Simulation summary

BiZr$_{2}$ (I4/mmm) by PET-MAD-S 1.6 (machine-learned potential) => ΔH$_{f}$ -0.42 eV per atom
ordered InSb$_{0.5}$P$_{0.5}$ (Cm) by HSE06 => calculated bandgap 0.36 eV
Mo$_{2}$TiWTe$_{8}$ (Pmm2), at 1 GPa by vdW-DF-cx => calculated bandgap 0.00 eV
CdSiP2 (I-42d) by PBEsol => cell volume per atom 20.9 Å3/atom
Al$_{2}$Mo$_{3}$Ti$_{3}$ (Pmm2) by MACE-MPA-0 (machine-learned potential) => cell volume per atom 15.7 Å3/atom
MnCd$_{2}$I$_{5}$Cl (Cm), +1.5% uniaxial strain along [100] by LDA => largest atomic spin magnetic moment 4.505 Bohr magnetons, strain energy E$_{s}$ 0.971 meV per atom, uniaxial stress σ (positive in tension) 0.704 GPa
InAgLi$_{2}$Cl$_{6}$ (R3) by r2SCAN => cell volume per atom 21.8 Å3/atom
ZnBeSeTe (Pmm2), +0.5% uniaxial strain along [001] by LDA => calculated direct gap E$_{g}$,dir 1.383 eV
CoYSi (P4/nmm) by mBEEF => calculated bandgap 0.00 eV
MgBa$_{2}$Te$_{2}$Cl$_{2}$ (I4/mmm) by BLYP => ΔH$_{f}$ -1.80 eV per atom
Co$_{6}$VTiSc$_{4}$ (C2/m) by PBEsol => softest optical mode frequency at q = 0 (negative if unstable) 92.93 cm^-1
VZr$_{2}$B$_{4}$ (Immm), +2.4% biaxial strain in the (001) plane, other dimensions held by PET-OMAD-S (machine-learned potential) => strain energy E$_{s}$ 17.96 meV per atom, mean biaxial stress (tension positive) 10.73 GPa
ordered Sn$_{0.5}$Ge$_{0.5}$P (I$\bar{4}$2d) by rev-vdW-DF2 => softest optical mode frequency at q = 0 (negative if unstable) 58.51 cm^-1
Cu$_{2}$RuCa (R3m) by PET-OMat-S (machine-learned potential) => ΔH$_{f}$ 0.20 eV per atom
3R-WS$_{2}$, +1% uniaxial strain along [11-20] by PET-OMat-S+D3(BJ) (machine-learned potential) => orientation-averaged phonon thermal conductivity at 300 K 120.8 W/m-K, lattice thermal conductivity perpendicular to the c axis at 300 K 179.9 W/m-K, c-axis lattice thermal conductivity at 300 K 2.523 W/m-K, isotropic average of the lattice thermal conductivity tensor at 300 K in the absence of isotopic disorder 161.8 W/m-K [measured: unstrained WS2 (P63/mmc): thermal conductivity 53 W/(m K) (bilayer), thermal conductivity 124 W/(m K) (in the basal plane, 295 K), thermal conductivity 2.9 W/(m K) (along c, 295 K, frequency-domain thermoreflectance)]
HfZr$_{2}$C$_{2}$N (P$\bar{3}$m1) by OFR2 => calculated bandgap 0.00 eV
ordered PbSe$_{0.8}$Te$_{0.2}$ (C2/m), +0.75% uniaxial strain along [001] by HSE06 => distance from Te to its farthest first-shell neighbor 3.222 Å, average transverse strain -0.242 %
Ca$_{2}$SrS$_{3}$ (P$\bar{3}$m1) by PBEsol => cell volume per atom 23.7 Å3/atom
Sn$_{2}$InAg (P4/mmm) by PET-OMat-S (machine-learned potential) => cell volume per atom 24.9 Å3/atom
ordered ZnS$_{0.6}$Se$_{0.4}$ (C2) by r²SCAN+SOC => calculated bandgap 2.27 eV
Ag$_{3}$K$_{3}$P$_{2}$ (R$\bar{3}$m) by PBEsol => cell volume per atom 25.6 Å3/atom
ordered Ti$_{2}$P$_{0.5}$As$_{0.5}$Bi (P2/m) by PBEsol => cell volume per atom 19.1 Å3/atom
LaIr2Zn2 (I4/mmm) by vdW-DF3-opt2 => DOS near E$_{F}$ (about ±0.2 eV) 0.424 states/eV per atom
SnAg$_{2}$CaTe$_{4}$ (I$\bar{4}$2m) by SevenNet-l3i5 (machine-learned potential) => C44 8.98 GPa, Poisson's ratio from the Hill-averaged bulk and shear moduli 0.403, speed of sound (longitudinal, polycrystalline) 2.914 km s⁻¹, transverse wave speed c$_{T}$ in a polycrystalline solid 1.176 km s⁻¹, Debye temperature derived from elastic moduli 119.5 K
WPt5 (P-62m), at 1.5 GPa by r2SCAN => lattice parameter a 4.807 Å, unit-cell edge length c 4.553 Å, density ρ 21.13 g/cc, mean nearest-neighbour distance 2.749 Å, shortest Pt–X distance (X in the first shell) 2.726 Å, distance from Pt to its farthest first-shell neighbor 2.800 Å
Hf3SSe2Te3 (P3m1), -4.5% biaxial strain in the (0001) plane, other dimensions held by rVV10 (remark: without LO-TO splitting) => highest-frequency Γ mode without LO–TO splitting 301 cm^-1
CaSr3S4 (P4/mmm) by PBEsol => C13 19.45 GPa, C33 126.3 GPa, C44 27.49 GPa, Poisson's ratio from the Hill-averaged bulk and shear moduli 0.232, speed of sound (longitudinal, polycrystalline) 5.421 km s⁻¹, transverse wave speed c$_{T}$ in a polycrystalline solid 3.204 km s⁻¹
BaSrO2 (Pmma), 1 + 1 superlattice by rigid-ion Morse (force field) => cell volume per atom 19.1 Å3/atom
Zn$_{2}$AuRh$_{3}$ (P4/mmm) by PBEsol => DOS near E$_{F}$ (about ±0.4 eV) 1.098 states/eV per atom, frequency of the highest optical mode at Γ in the computed cell 258.1 cm^-1
InPd$_{3}$ (Pm$\bar{3}$m) by LDA => cell volume per atom 15.2 Å3/atom
AlTaTiC (P$\bar{6}$m2) by MACE-MPA-0 (machine-learned potential) => ΔH$_{f}$ -0.66 eV per atom
Au$_{5}$Sr (P6/mmm), on the lattice of SrPt5 by PBEsol => DOS near E$_{F}$ (about ±0.2 eV) 0.344 states/eV per atom, direction-averaged Drude plasma frequency 5.588 eV, basal-plane Drude plasma energy ħω_p 4.583 eV, intraband plasma frequency ω$_{p}$ (E ∥ c) 7.189 eV, direction-averaged ρλ 13.56 10⁻¹⁶ Ω m², ab-plane ρ × λ 17.93 10⁻¹⁶ Ω m²